* Au2RuMoO6 [No. 143]: r²SCAN+U atomic volume 13.4 Å³/atom
* KH2PO4 [Fdd2]: HSE06 calculated minimum vertical gap between the valence and conduction bands 7.42 eV [measured: KH2PO4 (I-42d): band gap = 6.95 eV (298 K)]
* Rh2O3(II)-type Ga2O3: r2SCAN shear elastic modulus 108 GPa, Young's modulus (Y) 281 GPa [measured: Ga2O3 (C2/m): shear modulus = 79.9 GPa (single crystal, resonant ultrasound spectroscopy); Ga2O3 (β, C2/m): Young's modulus = 228 GPa (298 K, Voigt average of measured single-crystal stiffnesses)]
* Li2FeF4 [No. 55]: r²SCANh (remark: the magnetic order is undecided) maximum atomic magnetic moment μ_max 3.42 μB, saturation magnetisation μ_0M_s 0.00 T, FM stabilisation energy against the most favourable competing order 0.0 meV per magnetic atom
* Sc2HfN [P63/mmc]: r2SCAN ΔHf -1.06 eV/atom
* Rb2Mg3GeP4 [No. 21]: r²SCAN+rVV10 shear elastic modulus 19 GPa, Young's modulus (Y) 47 GPa
* Ti2MoN4 [No. 10]: r2SCAN atomic volume 10.0 Å³/atom
* PtTh2H3O2 [No. 71]: r²SCAN+rVV10 crystallographic density Dx 11.51 g/cm3, formation energy with respect to competing phases 114 meV per atom, cohesion energy 5.85 eV/atom, density of states at the Fermi energy 0.28 per eV per atom
* Sr(CF4)6(PF6)2 [No. 148]: r2SCAN clamped-ion permittivity ε∞ computed with the r2SCAN functional 1.73
* FeGa [No. 221], no spin: r2SCAN atomic volume 11.6 Å³/atom [measured: FeGa (R-3m): volume = 13.33 Å³/atom (diffraction)]
* TlFeO2 [No. 136]: r²SCAN+U maximum atomic magnetic moment μ_max 3.66 μB, saturation magnetisation μ_0M_s 0.00 T, FM stabilisation energy against the most favourable competing order -330 meV per magnetic atom
* HfMnAl [No. 74]: r2SCAN atomic volume 16.6 Å³/atom
* Sr3MnAsF5 [No. 186]: r²SCAN+U calculated minimum vertical gap between the valence and conduction bands 2.13 eV
* Cu2GaS3 [No. 9]: r2SCAN crystallographic density Dx 4.46 g/cm3, formation energy with respect to competing phases -4 meV per atom, cohesion energy 3.83 eV/atom, density of states at the Fermi energy 0.50 per eV per atom
* Ac2Ni3O9 [No. 197]: HSE06 net magnetization 0.00 μB/atom
* Li2Sc3AsS4 [No. 166]: r2SCAN atomic volume 18.5 Å³/atom